Simulation summary

Compound  Symmetry  Case  Method  Remark  Cell volume per atom [Å^3/atom]  observed
trigonal VReS4  P-3m1, no. 164  ε_biax = +1.5% in the (0001) plane  PBE+D3(BJ)  -  16.8  -
4H-SiC  -  (0001)-plane biaxial strain: +3%  PBEsol  -  11.0  unstrained SiC (R3m): volume = 10.33 Å³/atom (diffraction)
RuCo4Si10  I4/mmm  +1% biaxial strain in the (001) plane  PET-OMat-S (machine-learned potential)  -  13.4  -
SnSi<sub>7</sub>  P-43m  uniaxially strained by +1% along [110]  r2SCAN  -  21.8  -
Sn<sub>2</sub>GeSi  P3m1  -  PET-OMAD-S (machine-learned potential)  -  27.6  -
Ca2NF  R-3m  -  PBE  -  15.8  -
gamma-TiCu  P4/nmm  at 3 GPa  PBEsol  -  13.6  TiCu (P4/nmm) at ambient pressure: volume = 14.22 Å³/atom (diffraction)
Ga2Al2NSb3  P-4m2  -  PBEsol  -  23.7  -
Ba<sub>2</sub>LaTaO<sub>6</sub>  C2/m  (001)-plane biaxial strain: +1%  PBEsol  -  16.1  -
orthorhombic ReNb$_2$WS$_8$  Pmm2  -2% (001) biaxial strain  GFN1-xTB (tight binding)  doubtful: it relaxed to a cell whose proportions differ from the given one's by over 8%  15.6  -
cubic perovskite CaVO<sub>3</sub>  -  external pressure of 2.5 GPa  PBEsol  -  10.4  -
ScMg<sub>2</sub>Se<sub>3</sub>F  P-6m2  (0001)-plane biaxial strain: +1.5%  PBEsol  -  18.5  -